Formula; Symmetry; measured; Method; Remark; Magnetic moment per atom [μB per atom]
Ta4ReSb4; I4/m; -; r2SCAN; -; 0.00
V2OBr2; Fddd; -; r2SCAN+U; -; 0.00
GeAs4Te4; P-3m1; -; r2SCAN+rVV10; -; 0.00
Gd4Mg2Pd3; Cmmm; -; r2SCAN; -; 0.00
Ca-Au compound CaAu5; F-43m; -; r2SCAN; -; 0.00
half-Heusler LiCdP; -; -; r2SCANh; -; 0.00
potassium palladium bromide K2PdBr5; P4/m; -; r2SCAN; -; 0.00
Mn2Ni2SnAs; I-42d; -; r2SCAN; -; 1.24
barium iron oxide BaFeO3; I4/mcm; BaFeO3 (cubic perovskite, Pm-3m): saturation moment per atom 0.7 μB (powder, in a saturating field, magnetisation); r2SCAN+U; -; 0.80
Na2Pd(SeO4)2; P-1; -; PBE; -; 0.00
LiOH·2H2O; Pm; -; PBE; -; 0.00
Ti-Mn-Ni-Ga compound TiMnNi2Ga2; P63/mmc; -; PBE; -; 0.35
potassium barium orthophosphate (KBaPO4); Pnma; -; r2SCAN; -; 0.00
neptunium(III) fluoride (NpF3); P63/mmc; -; r2SCAN+rVV10; -; 1.00
Fe2SiO4F; C2/c; -; r2SCAN+U; -; 0.00
NaCl-type terbium monotelluride; -; -; PBE; 4f moments left out; 0.00